Formula, Space group, Method, Result, expt.
Na2Ba9Ni4O18, P321, r²SCAN, mass per unit volume 6.08 g/cm3; energy relative to the most stable decomposition products 41 meV/atom; E_coh per atom 4.84 eV per atom, -
hexagonal TiVTe2, No. 194, r²SCAN+rVV10, "ΔE = E(FM) − E(lowest order, noncollinear included) 93 meV per magnetic atom", -
monoclinic ZnSb, No. 12, "the learned potential PET-MAD, at its own relaxed structure and not DFT's", volume V after geometry optimisation with a machine-learned force field 26.30 Å³ per atom; formation energy ΔE_f with structures relaxed and evaluated by a machine-learned interatomic potential -0.069 eV per atom; energy relative to competing phases from a machine-learning potential at its own optimized geometries 15 meV/atom, "ZnSb (Pbca): volume = 24.41 Å³/atom (diffraction), formation enthalpy = -0.0781 eV/atom (298 K)"
orthorhombic Cr6B, No. 63, r²SCAN, volume per atom 11.5 Å³ per atom, -
monoclinic Be4Al5V3O16, No. 11, r²SCAN+U, volume per atom 8.7 Å³ per atom, -
tetragonal Li5InTe4, No. 111, r²SCAN+rVV10, volume per atom 26.8 Å³ per atom, -
tetragonal LaScC2, No. 82, r²SCAN+rVV10, mass per unit volume 5.14 g/cm3; energy relative to the most stable decomposition products 248 meV/atom; E_coh per atom 6.18 eV per atom; electronic density of states at the Fermi level N(E_F) 0.14 per eV per atom, -
monoclinic Mg4SnB2, No. 8, r²SCAN, volume per atom 16.7 Å³ per atom, -